First-principles data

At the r2SCAN+U level, CaMo2O4 (I41/amd) shows a mean atomic volume of 13.6 A^3/atom.

At the r2SCAN level, LaZnAl3 (#107) shows a mean atomic volume of 20.3 A^3/atom.

According to r2SCAN, LaRu4P12 (#204) has a mean atomic volume of 15.5 A^3/atom.

At the r2SCAN+rVV10 level, Co3PdTe8 (#12) shows a mean atomic volume of 23.1 A^3/atom.

At the r2SCAN level, zincblende ruthenium mononitride shows a mean atomic volume of 11.6 A^3/atom.

At the r2SCAN level, Na2Zn2O3 (#96) shows a mean atomic volume of 12.7 A^3/atom. As measured, Na2Zn2O3 (P21/c) has a volume of 12.91 Å³/atom (diffraction).

At the r2SCAN level, Th3P4-type La3Te4 shows a mean atomic volume of 32.7 A^3/atom. In the lab, it shows a volume of 31.79 Å³/atom (diffraction).

According to r2SCAN, Ta2Ga5 (#127) has a mean atomic volume of 16.9 A^3/atom.

At the r2SCAN level, Li3CaCuN2 (#74) shows a mean atomic volume of 12.7 A^3/atom.

According to r2SCAN, Sc6Ni2Si (#189) has a mean atomic volume of 19.4 A^3/atom.

At the r2SCAN+U level, Mg2Mn3O8 (C2/m) shows a mean atomic volume of 10.1 A^3/atom.

At the r2SCAN level, Ti3WN4 (Pm-3m) shows a mean atomic volume of 9.6 A^3/atom.

According to r2SCAN+rVV10, BiSb2Te4 (#166) has a mean atomic volume of 32.8 A^3/atom.

According to r2SCAN, V5Cr (#65) has a mean atomic volume of 13.0 A^3/atom.

According to r2SCAN, Hf3GeN (#63) has a mean atomic volume of 16.1 A^3/atom.

According to r2SCAN+rVV10, BaNdInO4 (#14) has a mean atomic volume of 15.8 A^3/atom. In experiments on it, the volume is 15.78 Å³/atom (293 K, diffraction).

According to r2SCAN, LiMn4N4 (#87) has a mean atomic volume of 10.4 A^3/atom.

According to r2SCAN, MnCoAl2 (#123) has a mean atomic volume of 12.4 A^3/atom.

At the r2SCAN level, Sc2Mg2Ni (#139) shows a mean atomic volume of 20.0 A^3/atom.

At the r2SCAN+U level, MgCoO2 (#123) shows a mean atomic volume of 9.5 A^3/atom.

According to HSE06, LiMn(CO3)2 (#2) has a mean atomic volume of 9.4 A^3/atom.

According to r2SCAN+rVV10, AgCuZnGeTe4 (I-4) has a mean atomic volume of 28.4 A^3/atom.

According to r2SCAN, Y2Fe3Al (#166) has a mean atomic volume of 17.5 A^3/atom.

According to rev-vdW-DF2, Bi3InS6 (#160) has a mean atomic volume of 25.2 A^3/atom.

According to HSE06, ilmenite-type MgMnO3 has a mean atomic volume of 9.6 A^3/atom.

According to r2SCAN+D4, C7H7N2SBr (#15) has a mean atomic volume of 12.1 A^3/atom.

According to r2SCAN, Fe3Zn (Cmmm) has a mean atomic volume of 12.2 A^3/atom.

At the r2SCAN level, Ba4Ir2O9 (P321) shows a mean atomic volume of 16.7 A^3/atom.

At the r2SCAN level, HfSe2S (P21/m) shows a mean atomic volume of 23.2 A^3/atom.

According to r2SCAN, Y5ScN6 (#12) has a mean atomic volume of 14.1 A^3/atom.

At the r2SCAN level, BaPd2Sn (#62) (non-spin-polarized) shows a mean atomic volume of 24.4 A^3/atom.

According to revTPSS, Co2Si (Pnma) has a mean atomic volume of 10.2 A^3/atom. As measured, it has a volume of 10.89 Å³/atom (diffraction).